When the (11-20) surface of Zn2SSe in P3m1 (7.9 Å film) is calculated with GLLB-SC, the calculated bandgap is 4.0 eV.
We ran r²SCAN+D4 on AuKS(1 0 0) in Cmcm, orthorhombic (12.5 Å slab) and found that its calculated bandgap is 2.4 eV.
In experiments on Cd0.75Hg0.25Te (alloy, F-43m), the optical gap is 1.15 eV (film, electrodeposited as x = 0.72, annealed at 300 C with Hg loss, optical absorption). We ran LDA on ordered Cd0.75Hg0.25Te(0 1 0) in Cm, monoclinic (11.5 Å slab) and found that its calculated bandgap is 1.2 eV.
When thortveitite-type In2Si2O7 is calculated with LDA, the calculated bandgap is 2.6 eV.
When SiS2 in P21/c is calculated with HSE, the calculated bandgap is 4.0 eV.
We ran GLLB-SC on a two-dimensional (2D) nanosheet of ordered GaTe0.5Se0.25S0.25 and found that its calculated bandgap is 2.5 eV.
We ran GGA-PBE on ordered Na0.5Li0.5TaO3 in R3, rhombohedral and found that its calculated bandgap is 3.3 eV.
When a thin film exposing the (10-10) face of InP (about 10 Å thick, with arsenic in place of the outermost phosphorus) is calculated with LDA, the calculated bandgap is 0.0 eV.
In experiments on Mo0.25W0.75S2 (R3m), the band gap is 2.27 eV (nanostructure, 1 layer, 295 K, scanning tunnelling spectroscopy). When ordered Mo0.25W0.75S2 in R3m, rhombohedral is calculated with GGA-PBEsol, the calculated bandgap is 1.0 eV.
We ran r²SCAN on the (010) surface of Ta2NbN3 in Imm2 (9.0 Å film) and found that its calculated bandgap is 0.0 eV.
When Ge2Si(1 0 0) in C2/m, monoclinic (6.0 Å thick hydrogen-passivated film) is calculated with HSE06@PBE, the calculated bandgap is 2.1 eV.
When bulk SiO2 (α-quartz, P3121) is measured, the band gap is 8.9 eV. When SiO2(1 0 0) in P21, monoclinic (8.7 Å slab) is calculated with RPBE, the calculated bandgap is 5.5 eV.
Measurements on bulk AgCl (Fm-3m) find a band gap of 3.0 eV. When B1 AgCl(1 1 0) (3.9 Å slab) is calculated with HSE06@PBE, the calculated bandgap is 3.2 eV.
When NiSrO2(0 0 1) in Cmcm, orthorhombic (7.4 Å slab) is calculated with HSE, the calculated bandgap is 2.6 eV.
Measurements on SnO (P4/nmm) find an optical gap of 4.2 eV (nanostructure, 1 layer, electron energy-loss onset). When a sheet of alpha-SnO in P4/nmm (2 layers) is calculated with LDA, the calculated bandgap is 0.8 eV.
Experimentally, bulk InN (P63mc) has a band gap of 0.7 eV (300 K, direct). We ran RPBE on rock-salt InN(0 0 1) in Fm-3m, cubic (7.1 Å slab) and found that its calculated bandgap is 0.0 eV.
In experiments on As2S3 (P21/c), the band gap is 2.5 eV (monoclinic). When As2S3 in P21/c, monoclinic is calculated with HSE06@PBE, the calculated bandgap is 2.4 eV.
We ran GGA-PBE on WTaGeSi3 in Amm2, orthorhombic and found that its calculated bandgap is 0.0 eV.
We ran GGA-PBEsol on the (11-20) surface of Cd2SSe in P3m1 (6.3 Å film) and found that its calculated bandgap is 1.9 eV.
When Na2PdH4 in I4/mmm is calculated with HSEsol, the calculated bandgap is 3.4 eV.
When NiCoFe(1 0 0) in I4mm, tetragonal (4.9 Å slab) is calculated with LDA, the calculated bandgap is 0.0 eV.
In the lab, TaLiO3 (R3c) shows a band gap of 4.71 eV (UV absorption edge). We ran LDA on paraelectric TaLiO3 and found that its calculated bandgap is 3.1 eV.
When ZnMg2O3 in Immm, orthorhombic is calculated with GGA-PBE, the calculated bandgap is 2.7 eV.
When ordered Al0.75Ga0.25Te in I-42m, tetragonal is calculated with GGA-PBE, the calculated bandgap is 0.0 eV.
When bulk BeO (wurtzite, P63mc) is measured, the band gap is 10.6 eV. We ran HSEsol on BeO(0 0 1) in P42/mnm, tetragonal (8.1 Å slab) and found that its calculated bandgap is 7.0 eV.
Measurements on Sb2S3 (Pnma) find a band gap of 1.62 eV. When Sb2S3 in C2/m, monoclinic is calculated with HSE06@PBE, the calculated bandgap is 1.7 eV.
When ordered Cd0.2Hg0.2Zn0.6S in R3m, rhombohedral is calculated with GGA-PBE, the calculated bandgap is 1.1 eV.
We ran HSE06@PBE on a thin film exposing the (010) face of AlGaInAs3 (thickness ≈ 10 Å, indexed as {100} in the underlying tetragonal cell) and found that its calculated bandgap is 1.4 eV.
In experiments on Si3N4 (amorphous), the band gap is 5.0 eV (298 K). We ran HSE on beta-Si3N4 in P63/m and found that its calculated bandgap is 5.8 eV.
When BaCO3 in R3m, rhombohedral is calculated with r²SCAN+rVV10, the calculated bandgap is 4.9 eV.
In the lab, bulk K2SiF6 (Fm-3m) shows an optical gap of 9.6 eV (powder, 7.3 K, exciton peak in synchrotron VUV luminescence excitation spectrum). We ran r²SCAN on the (1 1 0) surface of hieratite (K2SiF6) (8.6 Å slab) and found that its calculated bandgap is 7.9 eV.
In experiments on bulk InCuSe2 (chalcopyrite, I-42d), the band gap is 0.98 eV. When alpha-InCuSe2(1 1 0) (8.1 Å slab) is calculated with LDA, the calculated bandgap is 0.6 eV.